Computed values

crystal & space group & case & measured & method & remark & calculated band gap [eV] \\
\hline
Cu$_{3}$Sn & P6$_{3}$/mmc, #194 & - & Cu3Sn (phase not stated): band gap 0 eV (a metal, no gap) & r2SCAN+rVV10 & - & 0.00 \\
ZnP$_{2}$ & Pna2$_{1}$, #33 & in the unit cell of HgP$_{2}$ & unstrained ZnP2 (β): band gap 1.6 eV (single crystal, direct, forbidden transition, E perpendicular to c, optical absorption) & DD-RSH-CAM & - & 2.16 \\
B1 AlN & - & -3.6% (001) biaxial strain, out-of-plane dimension fixed & AlN (phase not stated): band gap 6.0 eV (gate dielectric) & HSE06 hybrid DFT & - & 6.22 \\
CuCdAlS3 & Cm & - & - & DFT (PBEsol) & - & 0.73 \\
ScAgO$_{2}$ & P6$_{3}$/mmc, #194 & pressurized to 12 GPa & ScAgO2 (R-3m) at ambient pressure: optical gap 3.8 eV (powder, diffuse reflectance) & GW (G0W0@r2SCAN) & - & 3.74 \\
TaNb$_{2}$B$_{6}$ & R$\bar{3}$m, #166 & - & - & DFT (PBEsol) & - & 0.00 \\
Hg4 S1 Se1 Te2 & P4̄2m & - & - & PBE0 & doubtful: the run may have ended in a false, metastable or unconverged electronic or spin state & 0.68 \\
HfPd$_{3}$ & Pm$\bar{3}$m, #221 & - & - & rSCAN & - & 0.00 \\